Simulation summary

crystal, symmetry, case, method, remark, result, experiment
chalcopyrite lithium selenoindate, "I-42d, No. 122", -, r2SCAN meta-GGA, -, hole conductivity effective mass (directional harmonic mean) 0.489 mₑ, -
wurtzite indium mononitride, -, -1.5% strain applied along the [0001] axis, LAK, -, theoretical minimum direct energy gap 0.268 eV, "unstrained InN (P63mc): band gap = 0.68 eV (300 K, direct)"
NbTaTiC3, "I4mm, No. 107", -0.8% biaxial strain parallel to (001), r2SCAN meta-GGA, -, lattice parameter along the a axis 3.112 Å; lattice constant c 13.33 Å; D_calc 9.207 g/cm^3; mean distance to the closest neighbouring atom 2.182 Å; smallest first-neighbour distance of titanium 2.194 Å; longest Ti–neighbour distance in the first coordination sphere 2.204 Å, -
HgCdSSe, "P3m1, No. 156", -, DFT (PBE), without LO-TO splitting, top zone-centre optical mode 232 cm^-1, -
wurtzite gallium mononitride, "P63mc, No. 186", -2% strain applied along the [0001] axis, PET-OMAD-S (machine-learned potential), -, V/N 11.2 Å3/atom, unstrained GaN (P63mc): volume = 11.52 Å³/atom (diffraction)
PbSn2Si, "Pmm2, No. 25", -1.5% biaxial strain parallel to (001), DFT-LDA, -, theoretical bandgap 0.00 eV, -
NaYAsBr, R3m, +2% biaxial strain in the (0001) plane, DFT (PBE), -, V/N 28.8 Å3/atom, -
SnAuAg2, "Pmm2, No. 25", -, r2SCAN meta-GGA, doubtful: it includes the strain energy of another functional's geometry, ΔEf -0.02 eV per atom, -
Cu2CsBr3, "Cmcm, No. 63", same cell size and shape as CsCu2I3, PET-OMat-S (machine-learned potential), -, lowest optical-branch frequency at the BZ center (negative for an imaginary mode) -45.52 cm^-1, -
K2SeBr6, Fm-3m, at 2 GPa, DFT (PBE), -, effective mass of electrons 0.30 mₑ, -
InGaO3, Cm, +2% uniaxial strain along [001], DFT-LDA, -, theoretical minimum direct energy gap 1.204 eV, "unstrained InGaO3 (β-Ga2O3 type, C2/m): band gap = 3.3 eV (approximate)"
beta-strontium disilicide, "I41/amd, No. 141", -, r2SCAN meta-GGA, -, V/N 22.8 Å3/atom, volume = 22.63 Å³/atom (diffraction)
VIrSr2O6, "I4/m, No. 87", +3% biaxial strain parallel to (110), DFT (PBE), -, V/N 12.5 Å3/atom, -
V3Se4, "C2/m, No. 12", ferromagnetic, vdW-DF-cx, doubtful: it includes the strain energy of another functional's geometry, ΔEf -0.75 eV per atom, -
InNbLaC, "P63mc, No. 186", -, DFT (PBE), -, V/N 20.1 Å3/atom, -
SiO2, Imma, -0.8% biaxial strain in the (100) plane, DFT (PBE), -, longest O–neighbour distance in the first coordination sphere 1.622 Å, -
rocksalt magnesium monoxide, -, -, MACE-MPA-0 (machine-learned potential), -, V/N 9.6 Å3/atom, "volume = 9.34 Å³/atom (296 K, diffraction)"
Al2Co3Pr5, "I213, No. 199", -, DFT (PBE), -, ΔEf -0.20 eV per atom, -
InAlN2, Cm, "+2.4% biaxial strain in the (100) plane, other dimensions held", HSE06@PBE, -, theoretical minimum direct energy gap 1.988 eV, "Al0.5In0.5N (alloy, wurtzite, P63mc): optical gap = 2.56 eV (film, sputtered on sapphire, degenerate n-type 10^20-10^21 cm-3, Burstein-Moss shifted)"
Hf2Au, I4/mmm, -, r2SCAN meta-GGA, -, DOS near EF (about ±0.2 eV) 0.314 states/eV per atom; mean magnitude of the group velocity on the Fermi surface 5.492 10⁵ m/s, -
WMg, "Cmmm, No. 65", -3% biaxial strain parallel to (010), DFT (PBEsol), -, lattice parameter along the a axis 3.254 Å; lattice parameter b 4.303 Å; lattice constant c 4.557 Å; D_calc 10.83 g/cm^3; mean distance to the closest neighbouring atom 2.698 Å; smallest first-neighbour distance of magnesium 2.698 Å, -
Si2GeN4, "P21/m, No. 11", -, GLLB-SC, -, effective mass of electrons 0.41 mₑ, -
trigonal potassium germanium fluoride, -, -0.75% strain applied along the [0001] axis, DFT (PBEsol), -, lowest optical-branch frequency at the BZ center (negative for an imaginary mode) 73.99 cm^-1; ε∞ (isotropic average) 2.108; directionally averaged long-wavelength refractive index 1.452; birefringence (ne − no) -0.015, "unstrained K2GeF6 (P-3m1): refractive index = 1.381 (at 589 nm, least principal value)"
Mo3NbN4, "P63mc, No. 186", at 5 GPa, DFT (PBEsol), -, lattice parameter along the a axis 5.674 Å; lattice constant c 5.652 Å; D_calc 9.205 g/cm^3; mean distance to the closest neighbouring atom 2.159 Å; mean Nb-site bond distance (CN = 6) 2.174 Å, -